Computed values

aluminium tantalate in F-43m, cubic, fixed AlVO4 cell
functional: GW (G₀W₀@HSE06)
calculated band gap: 8.00 eV

Al2C in P6_3/mmc, hexagonal
functional: mBEEF
calculated band gap: 0.00 eV

Zn2SnS4 in I-42m
functional: M06-SX
calculated band gap: 3.16 eV

γ-triphosphorus pentanitride in Imm2, orthorhombic, -3% [100] uniaxial strain
functional: DFT (PBEsol)
calculated band gap: 2.57 eV
expt.: P3N5 (amorphous): optical gap = 5.1 eV (film, approximate value)

Sc2Ni2Zn in Immm
functional: WC
calculated band gap: 0.00 eV

TiNb2Ru3 in P4/mmm, tetragonal
functional: HSEsol
calculated band gap: 0.00 eV

V4CrNi in P4/mmm, tetragonal
functional: optB86b-vdW
calculated band gap: 0.00 eV

Sc2InAlN4 in Cmmm, orthorhombic, (100)-plane biaxial strain: -2%
functional: hybrid DFT (HSE06)
calculated band gap: 1.92 eV

NaGeSb in P6_3mc, hexagonal, (0001)-plane biaxial strain: +1%
functional: hybrid DFT (HSE06)
calculated band gap: 0.36 eV

HfCr2SiC4 in P3m1, trigonal
functional: r2SCAN+rVV10
calculated band gap: 0.00 eV

MgHg2Te3 in Imm2, orthorhombic, at 2 GPa
functional: DFT (PBEsol)
calculated band gap: 0.33 eV

Cs2K2ZnP2 in R-3m, rhombohedral
functional: DFT (PBEsol)
calculated band gap: 0.98 eV

Ba6NaCd2In3 in Immm, orthorhombic, (010)-plane biaxial strain: -1%
functional: HISS+SOC
calculated band gap: 0.00 eV

barium hexafluorozirconate in Fm-3m, cubic
functional: hybrid DFT (HSE06)
calculated band gap: 9.18 eV

MgTi3C in Pm-3m, cubic
functional: HISS+SOC
calculated band gap: 0.00 eV

SiGe in R-3m, rhombohedral, (0001)-plane biaxial strain: +1.5%
functional: hybrid DFT (HSE06)
calculated band gap: 0.98 eV
expt.: Si0.5Ge0.5 (alloy, amorphous): optical gap = 1.45 eV (film, hydrogenated a-Si,Ge:H, about 50 at.% Ge, glow discharge, Tauc plot)

In6NP2As3 in P3m1
functional: hybrid DFT (HSE06)
calculated band gap: 0.00 eV

In2AlP2As in P3m1, +1% biaxial strain in the (0001) plane
functional: hybrid DFT (HSE06)
calculated band gap: 1.71 eV

BaSnTeO6 in P-6c2, hexagonal, fixed BaGeTeO6 cell
functional: evGW0@r2SCAN
calculated band gap: 6.23 eV

AgMn2GaTe4 in I-42m, tetragonal
functional: hybrid DFT (HSE06)
calculated band gap: 2.16 eV

CsKBe2Br6 in Cm, +1.5% biaxial strain in the (100) plane
functional: MN12-SX
calculated band gap: 4.69 eV

La4Ti3O12 in R-3, rhombohedral, (0001)-plane biaxial strain: +2.25%
functional: hybrid DFT (HSE06)
calculated band gap: 4.34 eV
expt.: La4Ti3O12 (R-3): optical gap = 3.9 eV (at an unstated temperature, from a diffuse-reflectance Tauc plot, on a powder)

B5Al3P5As3 in P3m1, trigonal
functional: DFT (r2SCAN)
remark: doubtful: the gap is so narrow that the bands may be crossed or inverted
calculated band gap: 0.09 eV

Sn2Ge9Pb in P3m1, trigonal
functional: HSEsol+SOC
calculated band gap: 0.00 eV

Y2AlSi2 in Immm, orthorhombic, (001)-plane biaxial strain: +1%
functional: DFT-LDA
calculated band gap: 0.00 eV

VRh in Cmmm
functional: DFT (r2SCAN)
calculated band gap: 0.00 eV

Ba3SrAu2O4Br2 in Cm, on the lattice of Ba3SrAu2O4I2
functional: hybrid DFT (HSE06)
calculated band gap: 3.65 eV

CsAlTe2 in C2, monoclinic, fixed CsGaTe2 cell
functional: hybrid DFT (HSE06)
calculated band gap: 2.97 eV

Ti2Sn in P6_3/mmc, hexagonal, (0001)-plane biaxial strain: -1.5%
functional: r2SCAN-L
calculated band gap: 0.00 eV

TiV3O6 in R3, rhombohedral
functional: hybrid DFT (HSE06)
calculated band gap: 1.16 eV

LaSi2NbO8 in I-4m2, tetragonal
functional: DD-r2SCANH
calculated band gap: 4.50 eV

ZrTiBr8 in P2
functional: r2SCAN-L
calculated band gap: 2.04 eV